Calculated properties

At the the Hubbard-I limit (on PBEsol, with multiplets scaled to measurement) level, elpasolite Cs2NaEuF6 shows an E_CT (VB → 4f) of 4.78 eV and a Hubbard-I lanthanide valency of 3.